First-principles data

Calculations on the (112̄0) ordered Cd₀.₅Zn₀.₅Se₀.₅Te₀.₅ surface (P3m1, trigonal) (6.4 Å thick) with DFT-PBEsol yield a VBM depth below vacuum of 5.6 eV.
With MACE-MPA-0 (machine-learned potential), we obtain for PtCrSb2 (P-3m1) an incompressibility of 87 GPa.
Calculations on the (101) theta-CuAl₂ surface (5.7 Å thick) with DFT-PBE yield a mean nearest-neighbour distance of 2.490 Å, a z_max − z_min of the slab's atomic positions of 4.266 Å and a shortest nearest-neighbor distance of 2.430 Å.
With DFT-PBE, we obtain for Ge₂Bi₂Te₅ (Cm, monoclinic) (remark: doubtful: it includes the strain energy of another functional's geometry) an E_form of -0.1 eV per atom. Experiment gives Ge2Bi2Te5 (P-3m1) a formation enthalpy of -210 kJ/mol, or -0.2418 eV/atom (powder, 298 K, EMF of concentration cells).
Calculations on the (10-11) surface of Ta2NbC3 (P-62m) (7.5 Å film) with optB88-vdW yield a calculated E_g of 0.0 eV.
With DFT-PBE, we obtain for the (010) Mo₂Ti surface (Fmmm, orthorhombic) (6.9 Å thick) a work function φ of 4.6 eV.
Calculations on HfSnWGeO8 (Imm2) with vdW-DF-cx yield an E_form of -2.3 eV per atom.
Calculations on a sheet of LiTa2S4 (P-3m1) (2 layers) with optB88-vdW yield a mean density of states in a window of roughly ±0.2 eV centred on E_F of 0.377 states/eV per atom.
With DFT-PBEsol, we obtain for the (112̄0) WHfC surface (P3m1, trigonal) (4.6 Å thick) a mean nearest-neighbour distance of 2.086 Å, a z_max − z_min of the slab's atomic positions of 3.141 Å and a shortest nearest-neighbor distance of 2.007 Å.
With DFT-r2SCAN, we obtain for the (010) ordered Ta₀.₅Nb₀.₅Al₃ surface (C2/m, monoclinic) (3.9 Å thick) (remark: doubtful: it includes the strain energy of another functional's geometry) a surface formation energy of 2.2 J/m^2.
With DFT-PBE, we obtain for Sb substituting for Se in Sr2SeS (P4/mmm) (1 in 8) an a-axis lattice constant of 4.399 Å, a lattice constant c of 6.224 Å, an average nearest-neighbor distance at the 6-coordinate dopant site of 3.198 Å and a change in average atomic volume of 1.679 %.
With DFT-PBEsol, we obtain for the (001) surface of rock-salt TiN (Fm-3m) (10.5 Å film) a mean density of states in a window of roughly ±0.2 eV centred on E_F of 0.419 states/eV per atom.
With DFT-PBEsol, we obtain for the (001) Sn₂AgLi₂ surface (I4₁/amd, tetragonal) (9.9 Å thick) a work function φ of 4.0 eV.
Calculations on a freestanding sheet of GeAsSe (Pnna, orthorhombic) (number of layers: 3) with PBE+D3(BJ) yield a calculated min. direct gap of 1.645 eV.
Calculations on a neutral Cu vacancy (V(Cu)) (site 2 of 4) in Cu₇InO₄ (C2/m, monoclinic) (relative to the pure elements, supercell of 24 atoms) with PET-MAD-S 1.6+D3(BJ) (machine-learned potential) yield a ΔE_f of 0.3 eV.
With r2SCAN+rVV10, we obtain for the (001) PbMg surface (C2/m, monoclinic) (16.1 Å thick) a mean density of states in a window of roughly ±0.2 eV centred on E_F of 0.366 states/eV per atom.
Calculations on Sb substituting for Pb (Sb(Pb)) in PbGe₃ (P4̄m2, tetragonal) (sublattice concentration 1/8) with DFT-PBEsol yield a substitutional energy of -0.2 eV.
Calculations on HfGeSi2O8 (I-4m2) with MACE-MPA-0+D3(BJ) (machine-learned potential) yield an E_form of -2.7 eV per atom.
Calculations on Ga2AlSb3 (P3m1) with DFT-PBEsol yield an a-axis lattice constant of 4.339 Å and a lattice constant c of 10.60 Å.
Calculations on a neutral interstitial B atom (Bᵢ) in MoTi₃N₂ (Imm2, orthorhombic) (-3% equibiaxial strain parallel to (001) ({001} of the underlying tetragonal lattice), 30-atom simulation cell, pure elements as reservoirs) with DFT-r2SCAN yield a ΔE_f of -0.6 eV.
Calculations on Bi substituting for S (Bi(S)) (site 3 of 3) in ordered Hf₀.₅Zr₀.₅S₁.₅Se₀.₅ (P3m1, trigonal) (sublattice concentration 1/12) with r2SCAN+D3(BJ) yield an a-axis lattice constant of 3.666 Å, a lattice constant c of 12.29 Å, an average nearest-neighbor distance at the 3-coordinate dopant site of 3.011 Å and a change in average atomic volume of 3.103 %.
With HSEsol, we obtain for the (110) surface of Li3Sb (Fm-3m) (9.3 Å film) a calculated min. direct gap of 1.479 eV. In the lab, Li3Sb (Fm-3m) shows a smallest direct gap of 3.1 eV (film, optical).
With mBJ, we obtain for BiSbSeSTe (Cm, monoclinic) an electron band mass of 0.19 m₀.
With DFT-r2SCAN, we obtain for the (110) PbCdNa₂ surface (F4̄3m, cubic) (10.6 Å thick) (remark: doubtful) a mean density of states in a window of roughly ±0.2 eV centred on E_F of 0.146 states/eV per atom.